Crystal & Space group & Case & Method & Remark & Result & measured \\
\hline
trigonal BaSrIn4O8 & P-31m, no. 162 & - & SG4 & - & hole eff. mass (directional harmonic avg.) 3.067 mₑ & - \\
Cr3Si & Pm-3n & +1% biaxial strain in the (001) plane & MACE-MPA-0 (machine-learned potential) & - & average volume per atom 11.6 A^3/atom & unstrained Cr3Si (Pm-3n): volume 11.81 Å³/atom (diffraction) \\
rhombohedral ZnInPS & R3m, no. 160 & - & N12 & doubtful & ε_s 11.2 & - \\
IrRh6In & P4/mmm & -1.5% uniaxial strain along [001] & DFT (PBEsol) & - & average volume per atom 14.2 A^3/atom & - \\
AgBiS2 & R-3m & - & DFT (PBEsol) & - & conduction-band effective mass 0.26 mₑ & - \\
cubic NaUO3 & Pm-3m, no. 221 & - & LDA+U & - & isotropic Poisson ratio (VRH) 0.322; longitudinal wave velocity of the polycrystalline aggregate 5.917 km/s; transverse acoustic velocity v_T in polycrystalline form 3.033 km/s; Θ_D (elastic) 404.0 K & - \\
PbFe4As10O22 & P-1 & +1% biaxial strain in the (001) plane & r2SCAN+rVV10 & not the ground state & d_max from Pb to its first coordination shell 2.905 Å & - \\
Sr2CrTaO6 & P4/mbm & spins ferromagnetic & HSE06 hybrid DFT & - & net spin moment 0.30 μ_B/atom & - \\